Ca2AgAl7 [No. 115] by PET-MAD-S 1.6 (machine-learned potential) → mean atomic volume 20.8 Å³/atom
BeZnGe2As4 [No. 121] by HSE → electron effective mass 0.13 m_0
α-Bi2SeO5 [Aem2], -0.8% uniaxial strain along [001] by r²SCAN+D3(BJ) → mean atomic volume 15.8 Å³/atom; vs lab value: unstrained Bi2SeO5 (Aem2): volume 15.91 Å³/atom (293 K, diffraction)
Fr2MoAgI6 [No. 225] by r²SCANh → mean atomic volume 40.7 Å³/atom
delafossite PdCoO2, +0.8% biaxial strain in the (10-10) plane by r²SCAN+SOC → mean atomic volume 10.3 Å³/atom
Li3AuCl4 [No. 160] by GGA-PBEsol → heat of formation -1.35 eV per atom
BeSiB [No. 216] by HSE → mean atomic volume 9.7 Å³/atom
SrZnGa [P63/mmc] by vdW-DF3-opt1 → mean density of states in a window of roughly ±0.2 eV centred on EF 0.684 states/eV per atom
Ag2HgBr2I2 [No. 1], -0.75% biaxial strain in the (010) plane by GGA-PBEsol → min. optical phonon freq. at Γ (imag. as negative) 24.72 cm⁻¹
alpha-Sn [Fd-3m] by optB88-vdW → mean atomic volume 36.6 Å³/atom; vs lab value: volume 34.19 Å³/atom (diffraction)
β-MnB, -1% biaxial strain in the (100) plane by r²SCAN → min. optical phonon freq. at Γ (imag. as negative) 256.1 cm⁻¹
Ga2BiSbSe4Te2 [No. 8] by r²SCAN+D3(BJ) → mean atomic volume 27.0 Å³/atom
Cs2CaI3Cl [No. 71] by DD-RSH-CAM → calculated band gap Eg 6.66 eV
MgZn2Se2Te [No. 8] by PET-OMat-S (machine-learned potential) → heat of formation -0.79 eV per atom
As2SO6 [C2/c] by LDA → heat of formation -1.37 eV per atom; vs lab value: As2SO6 (phase not stated): formation enthalpy -1194.3 kJ/mol, or -1.3754 eV/atom (298.15 K)
TeSe2 [C2/m], -4.5% biaxial strain in the (100) plane by r²SCAN+D3(BJ) → mean atomic volume 29.8 Å³/atom
Sc4Sb2AsTe [No. 65] by GGA-PBEsol → min. optical phonon freq. at Γ (imag. as negative) 72.91 cm⁻¹
Ta5NbC4 [No. 83], at 6 GPa by r²SCAN+SOC → mean density of states in a window of roughly ±0.2 eV centred on EF 0.378 states/eV per atom
Li2TlAs [Fm-3m] by GGA-PBEsol → mean atomic volume 18.3 Å³/atom
ZrRuFeSn [No. 216] by LDA → mean density of states in a window of roughly ±0.2 eV centred on EF 0.172 states/eV per atom, Fermi velocity averaged over the Fermi surface 2.181 10⁵ m/s, shear modulus (VRH average) 104.1 GPa, Young's modulus (Voigt–Reuss–Hill average) 268.7 GPa, second-order elastic constant C11 356.8 GPa, second-order elastic constant C12 141.9 GPa
Nb2WZn [No. 123] by GGA-PBEsol → mean density of states in a window of roughly ±0.4 eV centred on EF 0.542 states/eV per atom
PbFCl-type LaSF by B3PW91 → calculated band gap Eg 2.82 eV; vs lab value: band gap 2.71 eV (powder, diffuse reflectance)
LiCuIn2Te4 [No. 121] by HSE → unit-cell parameter a 6.326 Å, unit cell dimension c 12.66 Å, mass per unit volume 5.314 g/cm³, mean nearest-neighbor separation 2.677 Å, average distance d_avg from Te to the 4 nearest atoms 2.742 Å
Ta3W5 [No. 25] by HSE → heat of formation 0.06 eV per atom
La2P [No. 141] by HSE → second-order elastic constant C33 62.59 GPa, second-order elastic constant C44 20.31 GPa, Hill-averaged Poisson ratio 0.239, aggregate compressional wave velocity VP 4.007 km s⁻¹, aggregate shear-wave velocity VS 2.348 km s⁻¹, θD^el 239.0 K
CsLiZn2P2 [No. 164] by WC → calculated min. direct gap 0.969 eV
InPbS3 [P-31m] by rVV10 → mean atomic volume 29.1 Å³/atom
Rb4AuI2Cl [No. 10] by mTASK (remark: doubtful) → electron effective mass 0.97 m_0
Y2PtGa3 [No. 8] by PET-OMAD-S (machine-learned potential) → min. optical phonon freq. at Γ (imag. as negative) 71.86 cm⁻¹
Ta2Fe2Ir3Rh [Fmmm] by LDA → mean density of states in a window of roughly ±0.2 eV centred on EF 0.846 states/eV per atom, spin polarization near EF -32.40 %, maximum local spin moment 1.415 μB
Cu4Zr2Se3S3 [Cm], -3% biaxial strain in the (001) plane by LDA → calculated band gap Eg 0.20 eV
SrPtH2 [No. 166] by GGA-PBEsol → electron effective mass 0.32 m_0